Computed values

formula	space group	case	theory	result	lab value
Fe13In2Ga	Amm2	-	DFT (PBEsol)	density of electronic states g(E) within roughly 0.4 eV on either side of the Fermi level 0.812 states/eV per atom; electron spin polarization in an energy window around EF -24.58 %; largest on-site spin moment 2.489 μ_B; ΔE_mix vs. Amm2 Fe13Ga3 and Amm2 Fe13In3 16.78 meV per atom	-
MgV2O4	I4_1/amd	-	DFT-LDA	density of electronic states g(E) within roughly 0.4 eV on either side of the Fermi level 0.697 states/eV per atom; largest on-site spin moment 1.453 μ_B	ordered moment = 0.7 μB (for V, neutron diffraction)
A15 W	-	-	HISS	density of electronic states g(E) within roughly 0.4 eV on either side of the Fermi level 0.255 states/eV per atom	-
CaPt6B2	P-31m	neutral interstitial carbon atom, simulation box of 27 atoms	DFT (PBEsol)	density of electronic states g(E) within roughly 0.4 eV on either side of the Fermi level 0.265 states/eV per atom	-